Relaxed structures from a DFT study of Rh on Hf's site in HfO2 (P42/nmc)

They can include metastable forms and reference structures, such as a clean host or a free molecule. Learned potentials proposed many of the starting structures, and made any amorphous part.

A periodic cell (Hf47O96Rh, charge -3), relaxed in r2SCAN:
144
Lattice="0 -7.1528 10.4038 7.1528 -10.7293 0 7.1528 10.7293 0" pbc="T T T"
O 0.853 0.864 0.205
O 4.453 0.868 0.188
O 8.003 -6.308 0.275
O 4.533 -6.22 0.277
O 8.091 -2.658 0.311
O 11.486 -2.703 0.317
O 4.508 -2.644 0.279
O 11.598 0.906 0.288
O 8.087 0.951 0.274
O 4.388 4.416 0.347
O 8.03 4.503 0.277
O 7.997 7.991 0.259
Hf 7.928 -8.103 1.269
Hf 7.992 -4.477 1.297
Hf 11.55 -4.493 1.326
Hf 4.407 -4.428 1.277
Hf 0.813 -0.917 1.274
Hf 11.54 -0.88 1.286
Hf 8.037 -0.846 1.282
Hf 4.428 2.582 1.337
Hf 8.026 2.726 1.316
Hf 11.57 2.712 1.272
Hf 8.003 6.26 1.344
Hf 4.409 -0.843 1.358
O 13.31 -1.257 2.163
O 2.605 -1.065 2.233
O 6.184 -8.011 2.312
O 9.728 -8.014 2.283
O 9.778 -4.601 2.316
O 2.657 -4.508 2.28
O 6.167 -4.41 2.273
O 6.258 -1.049 2.253
O 9.796 -0.963 2.327
O 9.819 2.557 2.263
O 6.241 2.754 2.275
O 6.215 6.142 2.287
O 7.742 -10.08 2.713
O 4.572 0.867 2.699
O 7.904 -6.146 2.824
O 4.403 -6.25 2.867
O 11.54 -2.883 2.922
O 0.852 -2.777 2.908
O 8.054 -2.815 2.919
O 4.41 -2.641 2.946
O 11.624 0.805 2.863
O 8.006 0.859 2.873
O 8.078 4.464 2.887
O 4.411 4.404 2.988
Hf 9.677 -6.28 3.81
Rh 8.939 -8.999 3.924
Hf 6.175 -6.174 3.876
Hf 9.799 -2.73 3.949
Hf 6.234 -2.618 3.872
Hf 13.34 -2.621 3.876
Hf 2.603 -2.416 3.894
Hf 6.184 0.948 3.86
Hf 9.807 0.946 3.914
Hf 6.223 4.514 3.893
Hf 6.172 -9.694 3.952
Hf 2.664 -6.053 3.954
O 6.015 -11.551 4.781
O 6.566 -0.83 4.814
O 6.585 2.71 4.811
O 9.888 2.801 4.839
O 5.999 -7.917 4.905
O 9.912 -4.581 4.945
O 6.256 -4.419 4.892
O 13.511 -4.417 4.878
O 2.719 -4.217 4.911
O 9.897 -0.911 4.873
O 10.044 -7.81 5.148
O 2.725 -0.914 5.188
O 7.955 -6.241 5.447
O 7.915 -13.25 5.484
O 4.377 -9.761 5.507
O 7.876 -9.773 5.527
O 4.372 -6.09 5.487
O 8.182 -2.712 5.528
O 11.637 -2.711 5.505
O 4.739 -2.533 5.544
O 8.328 0.947 5.543
O 8.213 4.619 5.489
O 12.037 -6.266 5.618
O 4.818 0.955 5.556
Hf 4.468 -7.926 6.449
Hf 11.659 -0.86 6.426
Hf 8.091 2.791 6.404
Hf 8.126 -7.972 6.524
Hf 8.083 -4.472 6.505
Hf 11.678 -4.478 6.5
Hf 0.911 -4.317 6.455
Hf 4.494 -4.311 6.484
Hf 4.447 -0.766 6.525
Hf 8.088 -0.845 6.453
Hf 8.19 -11.549 6.585
Hf 11.629 -8.032 6.568
O 6.282 -11.609 7.439
O 2.687 -8.03 7.497
O 6.284 -8.009 7.467
O 6.279 -4.478 7.496
O 9.877 -4.512 7.511
O 2.699 -4.404 7.498
O 13.47 -4.406 7.514
O 9.882 -0.955 7.49
O 6.301 -0.906 7.487
O 6.354 2.682 7.485
O 9.853 -8.088 7.617
O 9.908 -11.528 7.675
O 4.48 -6.27 8.046
O 0.92 -6.235 8.04
O 8.11 -13.338 8.079
O 4.496 -9.83 8.081
O 8.068 -9.841 8.108
O 8.084 -6.26 8.065
O 11.648 -6.281 8.117
O 4.485 -2.698 8.132
O 8.071 -2.735 8.104
O 11.663 -2.713 8.094
O 8.096 0.803 8.088
O 4.512 0.935 8.126
Hf 6.299 -13.407 9.087
Hf 2.726 -9.823 9.069
Hf 6.273 -9.804 9.084
Hf 2.696 -6.288 9.055
Hf 13.474 -6.289 9.066
Hf 6.26 -6.247 9.056
Hf 9.864 -6.218 9.134
Hf 6.294 -2.681 9.097
Hf 9.88 -2.631 9.055
Hf 6.336 0.866 9.07
Hf 9.862 -9.841 9.186
Hf 2.721 -2.723 9.176
O 6.253 -15.222 10.091
O 6.335 -11.597 10.062
O 2.647 -8.056 10.081
O 13.384 -8.066 10.056
O 6.35 -8.009 10.065
O 9.826 -8.001 10.149
O 2.657 -4.525 10.109
O 6.26 -4.472 10.092
O 9.888 -4.407 10.095
O 6.165 -0.903 10.095
O 9.895 -0.873 10.091
O 9.782 -11.662 10.176

A periodic cell (Hf47O96Rh, charge -2, atomic moments summing to 3 μB), relaxed in r2SCAN:
144
Lattice="0 -7.1528 10.4038 7.1528 -10.7293 0 7.1528 10.7293 0" pbc="T T T"
O 0.91 0.872 0.203
O 4.476 0.891 0.202
O 8.047 -6.272 0.287
O 4.496 -6.25 0.275
O 4.508 -2.679 0.279
O 8.085 -2.685 0.295
O 11.601 -2.689 0.296
O 8.077 0.898 0.286
O 11.608 0.905 0.29
O 4.483 4.454 0.286
O 8.049 4.487 0.273
O 8.036 8.055 0.279
Hf 8.05 -8.095 1.278
Hf 4.472 -4.462 1.293
Hf 8.062 -4.486 1.305
Hf 11.617 -4.486 1.304
Hf 0.896 -0.87 1.293
Hf 4.477 -0.867 1.282
Hf 8.07 -0.89 1.302
Hf 11.61 -0.891 1.298
Hf 4.476 2.64 1.287
Hf 8.059 2.697 1.286
Hf 11.619 2.695 1.296
Hf 8.052 6.271 1.295
O 6.258 -7.956 2.272
O 9.839 -7.912 2.267
O 2.685 -4.472 2.279
O 6.261 -4.47 2.285
O 9.842 -4.471 2.31
O 2.688 -1.024 2.266
O 6.273 -0.984 2.271
O 13.407 -0.973 2.278
O 9.84 -0.868 2.313
O 9.838 2.663 2.285
O 6.27 2.761 2.273
O 6.263 6.262 2.285
O 7.954 -9.83 2.725
O 4.572 0.889 2.725
O 4.451 -6.23 2.87
O 8.045 -6.216 2.908
O 0.892 -2.709 2.905
O 4.479 -2.712 2.902
O 8.074 -2.715 2.89
O 11.607 -2.71 2.892
O 8.03 0.89 2.88
O 11.648 0.897 2.881
O 4.484 4.505 2.909
O 8.07 4.498 2.869
Hf 6.291 -9.836 3.873
Hf 6.248 -6.257 3.877
Hf 9.839 -6.345 3.874
Hf 2.684 -6.186 3.904
Hf 9.84 -2.756 3.924
Hf 6.275 -2.679 3.879
Hf 13.404 -2.68 3.886
Hf 2.688 -2.585 3.88
Rh 2.687 0.898 3.874
Hf 6.234 0.894 3.873
Hf 9.838 0.888 3.916
Hf 6.28 4.473 3.884
O 6.09 -8.05 4.848
O 6.112 -11.616 4.864
O 9.838 -4.568 4.921
O 6.251 -4.467 4.889
O 13.416 -4.467 4.89
O 2.68 -4.375 4.899
O 6.426 -0.89 4.854
O 9.837 -0.944 4.88
O 6.414 2.677 4.856
O 9.835 2.732 4.863
O 9.838 -7.974 5.075
O 2.681 -0.954 5.075
O 4.331 -9.837 5.511
O 7.85 -9.828 5.506
O 7.924 -6.303 5.496
O 11.749 -6.3 5.502
O 4.42 -6.204 5.467
O 8.098 -2.736 5.493
O 11.581 -2.731 5.495
O 0.779 -2.635 5.5
O 4.579 -2.632 5.493
O 4.67 0.892 5.505
O 8.189 0.895 5.512
O 8.09 4.522 5.467
Hf 4.472 -8.021 6.441
Hf 8.056 2.705 6.447
Hf 8.079 -11.593 6.51
Hf 8.094 -8.071 6.519
Hf 11.592 -8.072 6.509
Hf 8.049 -4.515 6.487
Hf 11.63 -4.512 6.492
Hf 0.891 -4.428 6.479
Hf 4.481 -4.427 6.473
Hf 4.43 -0.865 6.522
Hf 8.053 -0.914 6.456
Hf 11.622 -0.909 6.464
O 6.257 -11.633 7.487
O 2.688 -8.025 7.486
O 6.253 -8.035 7.473
O 2.687 -4.456 7.485
O 6.261 -4.466 7.493
O 9.837 -4.486 7.5
O 13.416 -4.474 7.496
O 6.268 -0.904 7.48
O 9.836 -0.921 7.498
O 6.269 2.687 7.479
O 9.828 -11.586 7.589
O 9.845 -8.082 7.587
O 0.897 -6.252 8.042
O 4.478 -6.248 8.041
O 8.06 -13.418 8.093
O 4.472 -9.842 8.084
O 8.048 -9.825 8.101
O 8.065 -6.267 8.087
O 11.617 -6.261 8.093
O 4.459 -2.674 8.091
O 8.047 -2.693 8.086
O 11.63 -2.696 8.088
O 4.473 0.884 8.101
O 8.054 0.895 8.087
Hf 2.689 -6.277 9.045
Hf 6.26 -13.413 9.096
Hf 2.687 -9.833 9.076
Hf 6.243 -9.836 9.09
Hf 9.836 -9.843 9.143
Hf 6.25 -6.265 9.061
Hf 13.43 -6.267 9.063
Hf 9.841 -6.249 9.128
Hf 2.681 -2.698 9.124
Hf 6.263 -2.68 9.088
Hf 9.836 -2.662 9.072
Hf 6.277 0.895 9.086
O 6.272 -15.218 10.085
O 6.286 -11.621 10.088
O 9.841 -11.647 10.143
O 2.708 -8.05 10.082
O 6.284 -8.039 10.08
O 9.847 -8.04 10.138
O 13.387 -8.043 10.085
O 2.678 -4.497 10.088
O 6.284 -4.481 10.081
O 9.837 -4.447 10.096
O 6.251 -0.89 10.086
O 9.848 -0.882 10.094

A periodic cell (Hf47O96Rh, charge +2, atomic moments summing to 1 μB), relaxed in r2SCAN:
144
Lattice="0 -7.1528 10.4038 7.1528 -10.7293 0 7.1528 10.7293 0" pbc="T T T"
O 8.016 -6.136 0.239
O 8 -2.631 0.245
O 7.999 7.893 0.231
O 4.54 -6.309 0.295
O 4.422 -2.672 0.258
O 11.639 -2.627 0.289
O 4.327 0.891 0.298
O 7.984 0.92 0.256
O 11.713 0.89 0.285
O 7.99 4.448 0.26
O 4.318 4.466 0.262
O 0.933 0.876 0.46
Hf 8.026 -7.932 1.163
Hf 4.491 -4.483 1.234
Hf 11.619 -4.453 1.211
Hf 0.868 -1.032 1.171
Hf 8.074 -4.375 1.31
Hf 4.492 -0.902 1.293
Hf 8.053 -0.86 1.293
Hf 11.653 -0.881 1.345
Hf 4.473 2.703 1.276
Hf 8.063 2.673 1.309
Hf 11.655 2.661 1.345
Hf 8.077 6.17 1.358
O 9.748 -8.245 2.318
O 2.735 -4.589 2.294
O 6.248 -4.433 2.297
O 9.876 -4.326 2.27
O 6.261 -0.907 2.3
O 9.826 -0.914 2.287
O 2.599 -0.71 2.313
O 6.253 2.742 2.28
O 9.832 2.758 2.295
O 6.224 6.233 2.296
O 6.375 -8.285 2.368
O 13.527 -0.644 2.36
O 8.093 -6.277 2.837
O 0.934 -2.683 2.834
O 4.423 -2.61 2.827
O 8.058 0.919 2.842
O 4.401 4.396 2.831
O 4.58 -6.387 2.9
O 8.051 -2.688 2.879
O 11.724 -2.531 2.901
O 4.581 0.901 2.898
O 11.512 0.908 2.853
O 8.047 4.511 2.916
Rh 2.806 0.883 3.603
Hf 6.238 -2.703 3.835
Hf 6.206 4.473 3.829
Hf 6.321 -6.283 3.913
Hf 2.724 -6.23 3.902
Hf 9.864 -2.726 3.885
Hf 13.46 -2.697 3.925
Hf 2.712 -2.587 3.936
Hf 9.765 0.887 3.921
Hf 6.014 -9.843 3.966
Hf 9.848 -6.39 3.95
Hf 6.33 0.89 4.001
O 8.142 -9.853 4.164
O 10.148 -8.253 4.83
O 3.003 -0.725 4.821
O 6.417 -4.492 4.877
O 9.914 -4.546 4.86
O 13.525 -4.484 4.902
O 2.808 -4.404 4.869
O 6.481 -0.968 4.865
O 9.928 -0.892 4.895
O 9.945 2.671 4.898
O 6.479 2.761 4.874
O 6.277 -11.655 4.976
O 6.301 -8.038 4.986
O 4.563 -2.664 5.448
O 4.533 -9.841 5.476
O 8.2 -6.34 5.473
O 11.674 -6.3 5.46
O 4.505 -6.223 5.496
O 8.24 -2.715 5.492
O 11.642 -2.74 5.488
O 1.019 -2.644 5.456
O 8.119 0.9 5.471
O 8.072 -9.852 5.626
O 4.967 0.888 5.634
O 8.275 4.501 5.552
Hf 11.606 -8.097 6.503
Hf 4.377 -8.007 6.491
Hf 0.867 -4.482 6.517
Hf 8.027 -4.466 6.454
Hf 11.584 -4.52 6.503
Hf 4.403 -4.438 6.507
Hf 4.452 -0.872 6.492
Hf 8.015 -0.916 6.465
Hf 11.556 -0.943 6.487
Hf 8.009 2.71 6.507
Hf 7.935 -11.738 6.624
Hf 7.921 -7.975 6.635
O 9.797 -11.646 7.462
O 9.796 -8.054 7.481
O 2.644 -8.048 7.531
O 9.794 -4.557 7.503
O 6.239 -4.512 7.48
O 13.38 -4.474 7.505
O 2.643 -4.372 7.506
O 6.266 -0.938 7.51
O 9.793 -0.932 7.514
O 6.25 2.726 7.535
O 6.166 -11.674 7.562
O 6.145 -8.023 7.579
O 7.96 -9.826 8.045
O 8.006 0.874 8.049
O 7.982 -13.363 8.067
O 4.408 -9.869 8.053
O 7.977 -6.338 8.083
O 11.593 -6.269 8.091
O 0.867 -6.219 8.149
O 4.375 -6.217 8.098
O 8.02 -2.757 8.062
O 4.452 -2.676 8.053
O 11.557 -2.737 8.082
O 4.418 0.887 8.095
Hf 6.183 -13.39 9.11
Hf 2.63 -9.902 9.064
Hf 6.151 -9.805 9.111
Hf 9.775 -9.781 9.079
Hf 13.359 -6.281 9.117
Hf 6.163 -6.238 9.09
Hf 9.792 -6.245 9.071
Hf 6.231 -2.696 9.051
Hf 9.788 -2.719 9.084
Hf 2.666 -2.647 9.072
Hf 6.227 0.846 9.078
Hf 2.624 -6.286 9.18
O 6.349 -15.192 10.119
O 6.166 -11.588 10.104
O 9.826 -11.556 10.069
O 2.565 -8.127 10.114
O 13.497 -8.09 10.123
O 6.138 -8.015 10.137
O 9.814 -8.011 10.105
O 6.102 -4.466 10.103
O 9.839 -4.492 10.124
O 2.55 -4.433 10.094
O 9.874 -0.955 10.107
O 6.111 -0.94 10.076

A periodic cell (Hf47O96Rh, charge +4, atomic moments summing to 2.8 μB), relaxed in r2SCAN:
144
Lattice="0 -7.1528 10.4038 7.1528 -10.7293 0 7.1528 10.7293 0" pbc="T T T"
O 7.989 -6.151 0.23
O 7.98 -2.649 0.231
O 7.995 7.906 0.237
O 4.498 -6.304 0.299
O 4.411 -2.69 0.266
O 11.637 -2.658 0.297
O 4.35 0.893 0.315
O 7.972 0.903 0.251
O 11.686 0.877 0.278
O 8.009 4.431 0.271
O 4.332 4.466 0.256
O 0.845 0.876 0.407
Hf 7.976 -7.939 1.153
Hf 4.466 -4.5 1.245
Hf 11.611 -4.459 1.219
Hf 0.818 -1.028 1.169
Hf 8.035 -4.393 1.294
Hf 4.518 -0.92 1.286
Hf 8.05 -0.878 1.268
Hf 11.631 -0.895 1.324
Hf 8.06 2.648 1.305
Hf 11.63 2.646 1.331
Hf 4.505 2.714 1.275
Hf 8.047 6.167 1.345
O 9.715 -8.397 2.235
O 2.556 -0.526 2.237
O 9.857 -4.504 2.317
O 6.219 -4.42 2.309
O 9.81 -0.957 2.285
O 6.29 -0.919 2.314
O 6.279 2.723 2.307
O 9.817 2.761 2.326
O 6.208 6.227 2.312
O 6.328 -8.295 2.374
O 2.714 -4.435 2.362
O 13.475 -0.661 2.377
O 8.057 -6.337 2.831
O 0.909 -2.611 2.837
O 4.404 -2.507 2.849
O 8.064 0.909 2.847
O 11.479 0.899 2.85
O 4.404 4.31 2.845
O 4.544 -6.357 2.898
O 8.056 -2.738 2.867
O 11.686 -2.576 2.896
O 4.593 0.89 2.907
O 8.053 4.546 2.912
Rh 2.83 0.89 3.569
Hf 6.243 -2.695 3.841
Hf 2.708 -6.292 3.911
Hf 6.289 -6.293 3.927
Hf 9.831 -6.19 3.906
Hf 2.692 -2.765 3.925
Hf 9.847 -2.654 3.886
Hf 13.432 -2.668 3.924
Hf 9.755 0.902 3.93
Hf 6.227 4.481 3.853
Hf 5.986 -9.84 3.96
Hf 6.356 0.897 4.026
O 8.113 -9.849 4.134
O 10.197 -8.341 4.715
O 3.048 -0.614 4.72
O 2.757 -4.49 4.915
O 6.373 -4.498 4.895
O 9.873 -4.459 4.891
O 13.496 -4.452 4.915
O 6.39 -0.971 4.909
O 9.867 -0.876 4.92
O 9.88 2.666 4.942
O 6.388 2.766 4.919
O 6.278 -11.641 5.008
O 6.296 -8.046 5.009
O 11.586 -6.273 5.449
O 4.444 -2.675 5.443
O 1.067 -2.622 5.449
O 4.5 -9.839 5.472
O 4.492 -6.251 5.505
O 8.232 -6.346 5.456
O 8.156 -2.7 5.483
O 11.626 -2.705 5.495
O 8.059 0.901 5.473
O 8.167 4.491 5.531
O 8.11 -9.847 5.578
O 4.946 0.895 5.649
Hf 11.664 -8.055 6.52
Hf 4.373 -8.02 6.526
Hf 0.86 -4.484 6.516
Hf 4.403 -4.46 6.527
Hf 8.02 -4.459 6.466
Hf 11.587 -4.485 6.521
Hf 4.499 -0.887 6.51
Hf 8.018 -0.914 6.486
Hf 11.543 -0.928 6.512
Hf 8.014 2.715 6.53
Hf 7.897 -11.727 6.638
Hf 7.892 -7.968 6.641
O 9.8 -11.616 7.398
O 9.804 -8.104 7.393
O 9.791 -4.576 7.513
O 6.236 -4.539 7.499
O 13.381 -4.475 7.521
O 2.632 -4.361 7.515
O 6.271 -0.94 7.546
O 9.783 -0.95 7.542
O 6.134 -11.665 7.597
O 2.633 -8.037 7.557
O 6.127 -8.019 7.606
O 6.261 2.711 7.573
O 7.94 -9.839 8.014
O 7.97 -13.338 8.063
O 4.389 -9.862 8.061
O 7.984 -6.367 8.082
O 11.604 -6.299 8.082
O 0.868 -6.218 8.133
O 4.365 -6.207 8.115
O 8.015 -2.781 8.067
O 11.547 -2.757 8.091
O 4.457 -2.672 8.053
O 4.438 0.868 8.11
O 8.01 0.868 8.057
Hf 9.774 -9.802 9.031
Hf 6.174 -13.391 9.118
Hf 2.617 -9.9 9.096
Hf 6.144 -9.822 9.121
Hf 13.374 -6.283 9.139
Hf 6.167 -6.246 9.102
Hf 9.807 -6.246 9.064
Hf 2.658 -2.666 9.068
Hf 6.23 -2.7 9.073
Hf 9.779 -2.724 9.109
Hf 6.231 0.833 9.097
Hf 2.616 -6.291 9.192
O 6.295 -15.185 10.139
O 6.161 -11.599 10.134
O 9.81 -11.565 10.06
O 2.557 -8.122 10.136
O 13.46 -8.102 10.149
O 9.812 -8.035 10.068
O 6.111 -4.469 10.127
O 9.839 -4.513 10.14
O 2.533 -4.434 10.099
O 6.158 -0.954 10.118
O 9.843 -0.961 10.145
O 6.12 -8.031 10.155

A periodic cell (Hf47O96Rh, charge +6, atomic moments summing to 2.8 μB), relaxed in r2SCAN:
144
Lattice="0 -7.1528 10.4038 7.1528 -10.7293 0 7.1528 10.7293 0" pbc="T T T"
O 7.98 -6.144 0.172
O 7.947 -2.686 0.214
O 8.046 0.824 0.242
O 11.701 0.814 0.239
O 4.384 4.421 0.226
O 8.042 7.879 0.226
O 4.501 -6.382 0.255
O 4.46 -2.724 0.301
O 11.778 -2.711 0.339
O 4.349 0.908 0.307
O 8.081 4.389 0.3
O 0.984 0.847 0.48
Hf 7.977 -7.94 1.105
Hf 4.528 -4.573 1.195
Hf 11.648 -4.548 1.244
Hf 0.868 -1.053 1.187
Hf 8.038 -4.418 1.291
Hf 11.669 -0.952 1.324
Hf 4.494 -0.942 1.276
Hf 8.066 -0.95 1.28
Hf 8.128 2.582 1.269
Hf 11.707 2.568 1.303
Hf 4.628 2.708 1.296
Hf 8.051 6.136 1.362
O 9.759 -8.276 2.121
O 6.38 -8.398 2.338
O 9.855 -4.431 2.325
O 6.223 -4.332 2.323
O 9.847 -0.986 2.262
O 6.273 -0.801 2.341
O 9.88 2.728 2.335
O 6.393 2.766 2.337
O 2.808 -4.499 2.391
O 13.523 -0.722 2.402
O 2.585 -0.439 2.399
O 6.242 6.192 2.351
O 4.652 -6.393 2.832
O 8.045 -6.283 2.791
O 0.971 -2.673 2.776
O 8.123 0.902 2.832
O 11.507 0.867 2.84
O 4.421 4.387 2.819
O 8.033 -2.628 2.867
O 11.713 -2.555 2.918
O 4.36 -2.387 2.923
O 4.601 1.134 2.892
O 8.116 4.573 2.978
Rh 2.823 1.156 3.502
Hf 2.836 -6.365 3.801
Hf 9.832 -6.069 3.873
Hf 2.682 -3.005 3.921
Hf 6.25 -2.64 3.867
Hf 9.878 -2.584 3.853
Hf 13.495 -2.594 3.88
Hf 6.408 0.885 3.889
Hf 9.804 0.958 3.948
Hf 6.283 4.51 3.925
Hf 6.024 -9.834 3.953
Hf 6.345 -6.252 3.982
O 8.152 -9.883 4.128
O 10.098 -8.056 4.672
O 6.275 -4.444 4.911
O 9.735 -4.352 4.911
O 13.533 -4.32 4.923
O 9.779 -0.825 4.93
O 5.96 2.609 4.9
O 6.273 -11.62 5.042
O 6.364 -8.063 4.974
O 2.544 -4.702 4.96
O 6.109 -0.852 4.985
O 3.401 0.055 5.008
O 9.779 2.718 4.994
O 4.461 -9.796 5.449
O 11.579 -6.084 5.405
O 1.164 -2.543 5.375
O 7.953 0.947 5.438
O 4.518 -6.294 5.458
O 8.135 -6.264 5.452
O 4.232 -2.755 5.472
O 7.935 -2.604 5.481
O 11.535 -2.626 5.478
O 8.169 -9.871 5.575
O 7.681 4.395 5.608
O 4.318 0.767 5.732
Hf 11.595 -7.822 6.435
Hf 0.816 -4.499 6.487
Hf 8.005 -4.386 6.476
Hf 11.546 -4.355 6.529
Hf 11.52 -0.879 6.53
Hf 8.023 -0.84 6.481
Hf 4.349 -8.024 6.584
Hf 7.902 -7.953 6.588
Hf 4.396 -4.551 6.554
Hf 7.972 2.679 6.624
Hf 7.863 -11.73 6.654
Hf 4.549 -1.127 6.706
O 9.772 -11.728 7.417
O 9.803 -8.154 7.387
O 6.215 -4.563 7.524
O 9.781 -4.592 7.517
O 13.325 -4.497 7.54
O 2.612 -4.388 7.491
O 6.1 -11.678 7.613
O 2.606 -8.041 7.608
O 6.141 -8.048 7.582
O 6.343 -1.034 7.617
O 9.748 -0.907 7.55
O 6.146 2.635 7.555
O 7.922 -13.407 7.999
O 7.937 -9.904 7.997
O 11.56 -6.346 8.022
O 4.378 -9.846 8.07
O 7.98 -6.409 8.083
O 4.359 -6.25 8.093
O 8.047 -2.862 8.1
O 4.48 -2.714 8.086
O 11.52 -2.736 8.064
O 7.989 0.895 8.057
O 0.843 -6.279 8.174
O 4.459 0.625 8.169
Hf 9.768 -9.87 8.989
Hf 2.602 -2.678 9.045
Hf 6.156 -13.442 9.088
Hf 2.599 -9.939 9.125
Hf 6.145 -9.853 9.13
Hf 6.167 -6.292 9.095
Hf 9.772 -6.326 9.074
Hf 13.312 -6.329 9.08
Hf 6.281 -2.753 9.12
Hf 9.787 -2.786 9.149
Hf 2.605 -6.316 9.236
Hf 6.222 0.79 9.165
O 2.467 -4.436 10.031
O 6.31 -15.249 10.13
O 6.14 -11.652 10.124
O 9.824 -11.59 10.09
O 9.86 -8.133 10.057
O 9.853 -4.581 10.146
O 2.634 -8.162 10.224
O 6.11 -8.051 10.16
O 13.543 -8.101 10.15
O 6.214 -4.531 10.169
O 6.25 -1.018 10.182
O 9.885 -0.992 10.158

A periodic cell (Hf47O96Rh, charge -1), relaxed in r2SCAN:
144
Lattice="0 -7.1528 10.4038 7.1528 -10.7293 0 7.1528 10.7293 0" pbc="T T T"
O 8.035 -6.265 0.25
O 4.459 -6.264 0.279
O 4.475 -2.681 0.251
O 8.027 -2.686 0.288
O 11.645 -2.684 0.288
O 0.889 0.894 0.265
O 4.478 0.893 0.266
O 8.044 0.886 0.279
O 11.626 0.889 0.278
O 4.481 4.465 0.252
O 8.05 4.463 0.278
O 8.04 8.049 0.253
Hf 8.093 -8.061 1.284
Hf 4.485 -4.459 1.269
Hf 8.031 -4.49 1.276
Hf 11.637 -4.488 1.275
Hf 0.94 -0.887 1.28
Hf 4.423 -0.888 1.281
Hf 8.022 -0.895 1.3
Hf 11.645 -0.894 1.3
Hf 4.423 2.669 1.282
Hf 8.024 2.674 1.294
Hf 11.647 2.675 1.294
Hf 8.033 6.27 1.269
O 9.835 -7.71 2.185
O 2.681 -1.228 2.184
O 6.307 -8.099 2.286
O 2.683 -4.543 2.267
O 6.257 -4.473 2.276
O 9.834 -4.4 2.274
O 9.835 -0.857 2.283
O 6.208 -0.842 2.287
O 13.463 -0.84 2.287
O 6.208 2.629 2.286
O 9.835 2.644 2.276
O 6.259 6.255 2.277
O 8.223 -9.829 2.893
O 4.49 -6.321 2.872
O 8.01 -6.171 2.875
O 0.858 -2.775 2.872
O 4.507 -2.77 2.869
O 8.029 -2.622 2.881
O 11.641 -2.619 2.882
O 4.292 0.895 2.893
O 8.011 0.895 2.886
O 11.658 0.896 2.885
O 8.027 4.405 2.873
O 4.504 4.56 2.878
Hf 6.379 -9.836 3.81
Hf 2.682 -6.28 3.848
Hf 9.833 -6.216 3.808
Hf 2.683 -2.724 3.801
Hf 6.137 0.894 3.809
Hf 6.267 -6.265 3.911
Hf 6.246 -2.674 3.911
Hf 9.834 -2.664 3.857
Hf 13.424 -2.677 3.912
Hf 9.835 0.892 3.863
Hf 6.249 4.465 3.911
Rh 2.681 0.895 4.277
O 6.333 -11.584 4.888
O 6.323 -8.086 4.888
O 9.846 -7.883 4.888
O 2.684 -4.513 4.882
O 6.256 -4.47 4.885
O 13.414 -4.471 4.886
O 9.832 -4.428 4.894
O 2.668 -1.056 4.883
O 6.187 -0.855 4.887
O 9.831 -0.901 4.887
O 6.187 2.642 4.889
O 9.84 2.685 4.878
O 4.442 -9.839 5.478
O 8.175 -9.831 5.513
O 4.516 -6.286 5.465
O 7.984 -6.216 5.49
O 11.687 -6.214 5.492
O 0.832 -2.727 5.481
O 4.53 -2.723 5.479
O 8 -2.655 5.476
O 11.669 -2.655 5.476
O 4.34 0.892 5.513
O 8.075 0.895 5.479
O 8.002 4.441 5.466
Hf 8.062 -11.675 6.467
Hf 4.476 -8.072 6.475
Hf 8.06 -7.998 6.48
Hf 11.608 -7.997 6.473
Hf 0.885 -4.505 6.473
Hf 4.478 -4.504 6.473
Hf 8.048 -4.436 6.484
Hf 11.623 -4.436 6.486
Hf 4.459 -0.945 6.475
Hf 8.05 -0.869 6.484
Hf 11.624 -0.87 6.487
Hf 8.038 2.659 6.479
O 6.263 -11.633 7.484
O 9.833 -11.633 7.499
O 2.682 -8.032 7.474
O 6.263 -8.047 7.484
O 9.836 -8.042 7.503
O 2.682 -4.498 7.47
O 6.261 -4.457 7.492
O 9.835 -4.463 7.491
O 13.409 -4.46 7.495
O 6.256 -0.904 7.482
O 9.836 -0.882 7.489
O 6.252 2.679 7.485
O 8.057 -13.413 8.065
O 4.474 -9.831 8.066
O 8.046 -9.831 8.093
O 0.88 -6.256 8.069
O 4.483 -6.254 8.068
O 8.053 -6.27 8.08
O 11.616 -6.266 8.08
O 4.462 -2.68 8.065
O 8.055 -2.684 8.082
O 11.618 -2.686 8.083
O 4.471 0.886 8.093
O 8.042 0.9 8.067
Hf 2.681 -6.256 9.039
Hf 6.264 -13.422 9.076
Hf 2.681 -9.839 9.081
Hf 6.269 -9.833 9.088
Hf 9.835 -9.836 9.08
Hf 6.265 -6.264 9.091
Hf 9.834 -6.273 9.1
Hf 13.401 -6.261 9.091
Hf 2.684 -2.676 9.086
Hf 6.257 -2.693 9.077
Hf 9.835 -2.698 9.101
Hf 6.247 0.898 9.089
O 6.231 -15.201 10.088
O 6.251 -11.631 10.086
O 9.836 -11.627 10.091
O 9.838 -8.057 10.102
O 2.682 -8.03 10.061
O 6.278 -8.049 10.088
O 13.396 -8.046 10.089
O 2.684 -4.487 10.063
O 6.282 -4.474 10.086
O 9.831 -4.483 10.093
O 6.265 -0.901 10.085
O 9.83 -0.891 10.08
